Simulation summary

We ran HISS on NbNiSi₃ (space group Cmmm, orthorhombic) (under uniaxial strain of -1.6% in the [001] direction) and found that its volume is 13.8 Å³/atom.
We ran r2SCAN on InOSc₃ (space group Pm3̄m, cubic) and found that its volume is 17.5 Å³/atom.
Experiment gives NbNi2Sn (Fm-3m) a volume of 14.58 Å³/atom (diffraction). When Heusler NbNi₂Sn is calculated with LDA, the volume is 13.9 Å³/atom.
We ran r2SCAN on WZr₃ (space group Immm, orthorhombic) and found that its volume is 21.2 Å³/atom.
We ran r2SCAN on Pb4Ge3Sn (space group Cmm2) and found that its volume is 33.5 Å³/atom.
In experiments on SO2 (Aea2) at ambient pressure, the volume is 18.45 Å³/atom (143 K, diffraction). We ran rev-vdW-DF2 on SO₂ (sulfurous anhydride) (space group P2₁, monoclinic) (pressure: 1 GPa) and found that its volume is 16.2 Å³/atom.
When AgIn3Sb3 (space group I4mm) is calculated with PET-MAD-S 1.6 (machine-learned potential) (remark: doubtful: it relaxed to a cell whose proportions differ from the given one's by over 8%), the volume is 25.5 Å³/atom.
We ran EAM (force field) on Ta₅W (space group P3̄m1, trigonal) and found that its volume is 17.6 Å³/atom.
When Ni₂Y₂Zn (space group Immm, orthorhombic) is calculated with LDA, the volume is 17.1 Å³/atom.
We ran PET-OMat-S (machine-learned potential) on Ge₆HfPd₆ (space group P6/mmm, hexagonal) and found that its volume is 16.8 Å³/atom.
When Au₂Se₄SnSr (space group I222, orthorhombic) (pressure: 2 GPa) is calculated with r2SCAN, the volume is 26.9 Å³/atom.
We ran SevenNet-0+D3(BJ) (machine-learned potential) on LiNO3 (space group R-3c) and found that its volume is 9.6 Å³/atom.
When Cd₂Cs₄Mg₂PSb₃ (space group Fmm2, orthorhombic) (pressure: 1.5 GPa) is calculated with r2SCAN, the volume is 33.0 Å³/atom.
We ran MACE-MPA-0 (machine-learned potential) on YLuH2O2S2 (space group Pm) and found that its volume is 15.3 Å³/atom.
We ran r2SCAN-L on Be₇HgS₆Se₂ (space group P3m1, trigonal) and found that its volume is 16.3 Å³/atom.
When Au₂Ga₂Sr (space group P4/nmm, tetragonal) (pressure: 1 GPa) is calculated with LDA, the volume is 20.2 Å³/atom.
We ran PBEsol on Ir₄LiMgSn₄ (space group Pmm2, orthorhombic) ((001)-plane biaxial strain: +0.75%) and found that its volume is 18.4 Å³/atom.
When PbBPO5 (P3121) at ambient pressure is measured, the volume is 11.55 Å³/atom (diffraction). We ran r2SCAN on stillwellite-type lead borophosphate (pressure: 6 GPa) and found that its volume is 11.3 Å³/atom.
We ran SevenNet-0 (machine-learned potential) on Sr4Al5Zn (space group Amm2) (remark: doubtful: it relaxed to a cell whose proportions differ from the given one's by over 8%) and found that its volume is 30.4 Å³/atom.
We ran SevenNet-l3i5 (machine-learned potential) on BHf₂Pt₆ (space group Fm3̄m, cubic) and found that its volume is 15.6 Å³/atom.
We ran PBEsol on perovskite thallium manganese trifluoride (under uniaxial strain of +2% in the [001] direction) and found that its volume is 15.0 Å³/atom.
When AgCa₂ (space group I4/mcm, tetragonal) is calculated with PET-OMAD-S (machine-learned potential), the volume is 29.6 Å³/atom.
Measurements on unstrained Cu2HgGeS4 (I-42m) find a volume of 19.84 Å³/atom (diffraction). We ran r2SCAN+D3(BJ)+SOC on stannite Cu2HgGeS4 (space group I-42m) (-2% uniaxial strain along [100]) and found that its volume is 19.4 Å³/atom.
We ran BEEF-vdW on Co₂FeZn (space group Fm3̄m, cubic) and found that its volume is 11.7 Å³/atom.
When BaZn3Si (space group P4/nmm) is calculated with r2SCAN+rVV10, the volume is 20.9 Å³/atom.
When In3GaS4 (space group Cm) (+1% biaxial strain in the (100) plane) is calculated with rev-vdW-DF2, the volume is 25.8 Å³/atom.
When CoFe₂NiPt₂ (space group P4mm, tetragonal) is calculated with PBEsol, the volume is 12.5 Å³/atom.
We ran SevenNet-l3i5 (machine-learned potential) on Co₃Ni₅Si₄ (space group P3m1, trigonal) and found that its volume is 10.9 Å³/atom.
When BaO₆RuTi (space group P3̄1m, trigonal) (pressure: 1.5 GPa) is calculated with SevenNet-0 (machine-learned potential), the volume is 15.2 Å³/atom.
We ran HISS on Na₂O₃U (space group C2/m, monoclinic) and found that its volume is 14.2 Å³/atom.
We ran rigid-ion Morse (force field) on Ca₂O₄Ti (space group P4₁22, tetragonal) and found that its volume is 13.8 Å³/atom.
We ran r2SCAN on HfLa₂Pt₄Sc₂Zr (space group C222, orthorhombic) and found that its volume is 23.0 Å³/atom.